1. CaCu$_{2}$O$_{4}$ (I4$_{1}$/a, tetragonal): r2SCAN+U volume 10.9 Å³ per atom
2. Ba$_{2}$PdZn (R3m, rhombohedral): r2SCAN+rVV10 volume 37.1 Å³ per atom
3. YbZn$_{2}$ (Imma, orthorhombic): DFT (r2SCAN) volume 19.6 Å³ per atom; vs experiment: volume = 21.13 Å³/atom (diffraction)
4. TbNi2Ge2 (I4/mmm, no. 139): DFT (r2SCAN) volume 15.9 Å³ per atom